formula & symmetry & system & theory & result & expt. \\
\hline
Ga2Sb2Se3 & R3m & - & r²SCAN+D4 & net magnetic moment μ 0.00 μ_B/atom & - \\
Al2BiSb & I-42d & - & r²SCAN+rVV10 & theoretical minimum direct band gap 1.10 eV & - \\
Ta$_2$Ti$_6$Ba$_3$O$_{21}$ & P6$_3$/mcm, hexagonal & (10$\bar{1}$0) surface & DFT-r2SCAN & surface formation energy 0.75 J m⁻² & - \\
ScSbF$_6$ & P1, triclinic & - & r²SCAN+rVV10 & net magnetic moment μ 0.00 μ_B/atom & - \\
BiTlLi$_2$ & R$\bar{3}$m, rhombohedral & - & r²SCAN+rVV10 & atomic volume 22.6 Å³/atom & - \\
Be$_2$CaAs$_2$ & P$\bar{3}$m1, trigonal & - & DFT-r2SCAN & bulk modulus B 75 GPa & - \\
Be23Si5N22 & Pm & - & DFT-HSE06 & theoretical electronic band gap 4.81 eV & - \\
FePO$_4$ & I4$_1$md, tetragonal & - & r²SCAN+U & atomic volume 9.0 Å³/atom & FePO4 (P3121): volume = 13.66 Å³/atom (293 K, diffraction) \\
HfPb$_2$O$_4$ & Pbam, orthorhombic & - & r²SCAN+rVV10 & shear modulus G 18 GPa; elastic modulus (E) 48 GPa & - \\
PtSi$_2$As$_4$ & R3, rhombohedral & - & r²SCAN+rVV10 & net magnetic moment μ 0.00 μ_B/atom & - \\
CdMg$_3$Ca$_4$As$_4$I$_4$ & P$\bar{3}$m1, trigonal & - & DFT-HSE06 & net magnetic moment μ 0.00 μ_B/atom & - \\
1T-GeS$_2$ & - & treated as non-magnetic & r²SCAN+rVV10 & ΔE$_f$ -0.29 eV/atom & GeS2 (phase not stated): formation enthalpy = -125.4 kJ/mol (298 K) \\